Computed values

Formula	Space group	Case	Functional	Remark	Result	measured
NiCo2Se4	Fd-3m	on the lattice of NiCo2S4	PBE	-	near-Fermi-level density of states (DOS, window half-width ≈ 0.4 eV) 0.330 states/eV per atom	-
orthorhombic HfMgO3	Cmce, no. 64	-	LAK	-	calculated minimum direct band gap 4.203 eV	-
rhombohedral CoO6RuV2	R3, no. 146	+2% (0001) biaxial strain, out-of-plane dimension fixed	r2SCAN	doubtful	average nearest-neighbor distance 1.958 Å; minimum first-shell distance around Co 1.994 Å; longest Co bond length in the first coordination shell 2.189 Å	-
α-PbO2-type GeO2	-	-	GLLB-SC	-	calculated band gap Eg 3.8 eV	GeO2 (amorphous): optical gap 5.63 eV
trigonal Cu2GaO4Sc	P312, no. 149	-	MACE-MPA-0 (machine-learned potential)	-	Hill-averaged shear modulus GH 47.19 GPa; modulus of elasticity (Hill average) 126.5 GPa; highest Gamma-point phonon wavenumber of the calculated cell 702.1 1/cm; energy relative to the P-3m1 ordering 6.910 meV atom⁻¹	-
hexagonal close-packed Re	-	-	PBE	-	average volume per atom 15 Å^3/atom	volume 14.71 Å³/atom (diffraction)
orthorhombic CaO6SrTi2	Imm2, no. 44	-	PBEsol	-	ρ 4.622 g/cc; average nearest-neighbor distance 2.025 Å; unit-cell parameter a 5.457 Å; cell parameter along the b axis 7.672 Å; unit cell dimension c 5.482 Å; ⟨d⟩ from the Ca site to its 12 NNs 2.734 Å	-
villiaumite (FNa)	-	-	HSE06@PBE	-	calculated band gap Eg 8.2 eV	band gap 11.5 eV